{"formula": "LaMn2Si2", "sg": "I4/mmm", "xc": "r2SCAN", "enthalpy of formation [eV per atom]": -0.63}
{"formula": "orthorhombic sodium metatantalate", "sg": "Pnma", "xc": "PBE", "enthalpy of formation [eV per atom]": -2.65, "experiment": "formation enthalpy = -1378 kJ/mol (orthorhombic perovskite, powder, 298 K, oxide melt solution calorimetry with thermochemical cycle)"}